Calculations on selenium replacing chlorine (site 1 of 6) in KTcCl3 [Cc] (site fraction 1/24) with HSE06 (remark: doubtful) yield a computed largest eigenvalue gap in the neighborhood of the Fermi level of 1.641 eV.
With HSE06, we obtain for the (11-20) surface of Ga3AlP2Sb2 [R3m] (6.1 Å slab) a computed VBM–CBM gap of 0.70 eV.
Calculations on niobium replacing titanium (next to 12 Ti) in Ti4Zn [I4/mmm] (site fraction 1/20) with PBEsol yield a substitution energy E_sub of 0.16 eV.
Calculations on the (11-20) surface of HgSbAs [R3m] (7.8 Å film) with HSE06 yield an electron affinity of 3.88 eV.
Calculations on the (100) surface of Mg2SSe [Pmmn] (7.5 Å film) with HSE06@PBE yield a computed smallest valence-to-conduction band gap at the same k-point of 2.530 eV.
Calculations on the (11-20) surface of YbZn2As2 [P-3m1] (4.1 Å slab) with HISS yield a computed smallest valence-to-conduction band gap at the same k-point of 2.175 eV.
Calculations on Co substituting for Li in LiIO3 [P3] (1 in 6) with HSEsol yield a computed largest eigenvalue gap in the neighborhood of the Fermi level of 2.268 eV, a computed E_LUMO − E_HOMO of 1.124 eV, a net spin magnetization integrated over the cell of 2 μB and a highest spin magnetic moment among all atomic sites of 1.934 μB. Experiment gives undoped LiIO3 (P63) a band gap of 4.0 eV (room-temperature experimental gap).
Calculations on Co5Al [P-62m] with HSE06 (remark: doubtful: the cells may be in different spin or electronic states, so their differences needn't come from the stated change) yield an electronic DOS in a window of about ±0.2 eV centered on the Fermi energy of 0.288 states/eV per atom, a spin polarization around the Fermi energy of -28.75 % and a highest spin magnetic moment among all atomic sites of 1.935 μB.
With HSEsol, we obtain for Sc2TaC2 [C2/c] a computed VBM–CBM gap of 0.00 eV.
With r2SCAN, we obtain for a neutral vacant selenium site (3-fold site) in Chevrel phase PuMo6Se8 [R-3] (30-atom host supercell) an electronic DOS in a window of about ±0.4 eV centered on the Fermi energy of 0.481 states/eV per atom, a spin polarization around the Fermi energy of 29.27 %, a net spin magnetization integrated over the cell of 9.802 μB and a highest spin magnetic moment among all atomic sites of 5.181 μB.
With HSE06, we obtain for the (101) surface of BeAg2I4 [I-42m] (5.6 Å slab) an E_vac − E_VBM of 6.67 eV.
With PET-OMat-S+D3(BJ) (machine-learned potential), we obtain for SiGeSb2Se6 [R3] a bulk modulus K of 30 GPa.
With HSE06, we obtain for CsBr [P63/mmc] a volume of 49.3 Å³ per atom.
Calculations on sulfur replacing phosphorus in Cu3P [P6_3cm] (site fraction 1/6) with PBEsol yield a cell length a of 6.880 angstrom, a c of 7.170 angstrom, an average of the 8 shortest interatomic distances from the doping site of 2.420 angstrom and a relative change in volume per atom of 1.076 %.
With PBEsol, we obtain for a neutral Cr-on-W antisite in WCrMn4 [F-43m] (24-atom cell) an electronic DOS in a window of about ±0.4 eV centered on the Fermi energy of 1.378 states/eV per atom.
Calculations on a thin film exposing the (010) face of Ga2PAs (~14 Å thick ({11-20} of the parent hexagonal lattice)) with HISS yield an electron affinity of 4.18 eV.